Calculated properties

When monoclinic aluminum orthoniobate [#15] is calculated with SevenNet-0 (machine-learned potential), the bulk modulus is 215 GPa.
We ran r2SCAN+D3(BJ) on trigonal beryllium monosulfide [#164] and found that its bulk modulus is 44 GPa. Measurements on BeS (F-43m) find a bulk modulus of 105 GPa.
When cubic In3Se4 [#215] is calculated with HSE06 hybrid DFT, the bulk modulus is 27 GPa.
When monoclinic Cu3InPd4Sn [#8] is calculated with HSE06 hybrid DFT, the bulk modulus is 139 GPa.